Compound, Space group, Case, Theory, Energy of formation [eV/atom], experiment
orthorhombic ScInSeBr2, Pnma, -, r2SCAN+rVV10, -1.49, -
scheelite-type SrMoO4, I41/a, -, r²SCAN, -2.77, formation enthalpy = -370 kcal/mol (298 K)
cubic Co2VAl, Fm-3m, -, r²SCAN, -0.44, -
CeIrSb, Pnma, -, PBEsol, -0.85, -
monoclinic potassium hexachlorotellurate(IV), -, -, r2SCAN+rVV10, -1.52, -
nitratine (nitrate of soda), R-3c, -, r²SCAN, -1.00, formation enthalpy = -467.9 kJ/mol (298 K)
orthorhombic Pd8P, Pnma, -, r²SCAN, -0.24, -
C15 LaPt2, Fd-3m, -, PBEsol, -1.07, -
Pb3BrF5, R3m, -, r²SCAN, -2.28, -
SrNi2Si2, I4/mmm, -, r²SCAN, -0.56, -
tetragonal Mg2ZnF6, P4_2/mnm, -, r²SCAN, -3.42, -
monoclinic Sr2Al12H, Pm, spin-unpolarized, r²SCAN, -0.09, -
tetragonal BaY2BeO5, I4/mcm, -, r²SCAN, -3.41, -
orthorhombic HoInCl6, F222, -, r2SCAN+rVV10, -2.05, -
trigonal Ag2RhO2, P-3m1, -, r²SCAN, -0.57, -
AcPd2B, Cmcm, -, r²SCAN, -0.48, -
cubic SrPtP, P2_13, -, r²SCAN, -1.26, -
cubic PtGa, Pm-3m, -, r²SCAN, -0.49, "PtGa (P213): formation enthalpy = -115 kJ/mol, or -0.594 eV per atom (give or take 0.024, by direct synthesis calorimetry)"
stannite CuZn2GaSe4, I-42m, -, r2SCAN+rVV10, -0.69, -
hashemite (barium chromate(VI)), -, -, r2SCAN+U, -2.51, formation enthalpy = -1428 kJ/mol (298 K)
orthorhombic ReP2, Pnnm, -, r²SCAN, -0.35, -
monoclinic barium bromate, C2/c, -, r²SCAN, -0.75, formation enthalpy = -752.7 kJ/mol (compiled standard thermochemical table)
orthorhombic W2O5Cl2, Fmm2, -, r2SCAN+D4, -2.04, -
trigonal ReRhPd2Pt, P-3m1, -, r²SCAN, -0.08, -
monoclinic TaSI2, C2/m, -, HSE06+D3, -0.69, -
tetragonal CaRu2P2, I4/mmm, -, r²SCAN, -1.02, -
Ce7N8Te2, C2/m, -, r2SCAN+rVV10, -1.72, -
SrAgBi, P4/nmm, -, r2SCAN+rVV10, -0.68, -
hexagonal CsScO2, P6_3/mmc, -, r2SCAN+rVV10, -2.89, -
monoclinic PbPdO4, P2/c, -, r2SCAN+rVV10, -0.70, -
monoclinic IrPS, P2_1/c, -, r²SCAN, -0.67, -
hexagonal CsAs4O6I, P6/mmm, -, r2SCAN+rVV10, -1.42, -